DFT results

| Formula | Symmetry | System | measured | Method | Remark | Result |
|---|---|---|---|---|---|---|
| PtPbPO6 | P312 | on the lattice of PtPbAsO6 | - | r2SCAN | without LO-TO splitting | highest phonon wavenumber at q = 0 (without LO–TO splitting) 706 cm^-1 |
| V6RhGa | Pm-3 | - | - | r2SCAN | - | N(E) within ~0.2 eV of E_F 0.974 states/eV per atom |
| NbMo3 | Immm | - | - | LDA | - | volume per atom 15.6 Å3/atom |
| Sr2Ca4TeSe5 | C2 | - | - | PBEsol | - | E_f -1.97 eV per atom |
| TiVGe | P4/nmm | +2.4% shear strain between [001] and [110] | - | PET-MAD-S 1.6 (machine-learned potential) | - | strain energy 1.933 meV/atom; shear stress 1.721 GPa |
| S | C222_1 | +0.75% biaxial strain in the (001) plane | unstrained S (Fddd): volume = 25.78 Å³/atom (diffraction) | HSE06+D3 | - | volume per atom 28.3 Å3/atom |
| Rb3Cu2I5 | Immm | - | - | r²SCAN+rVV10 | - | reciprocal of the direction-averaged inverse hole effective mass 1.018 m_0 |
| B2 TiCo | Pm-3m | - | a = 2.995 Å (CsCl type) | r2SCAN | - | lattice constant a 2.987 Å; calculated density 6.654 g/cm^3; average nearest-neighbor distance ⟨d_NN⟩ 2.587 Å; min. Ti–1NN distance 2.587 Å; longest Ti–X distance (X = first-shell neighbor) 2.587 Å |
| Mg2AsPSe6 | R3 | - | - | rVV10 | - | volume per atom 25.0 Å3/atom |
| Ag2HfCl2Br4 | C2/m | - | - | r2SCAN | - | volume per atom 28.9 Å3/atom |
| Ba2MgO3 | Immm | - | - | DSH | - | calculated electronic band gap 4.60 eV |
| SnHfO3 | R3m | - | - | LDA | - | bulk modulus B 144 GPa |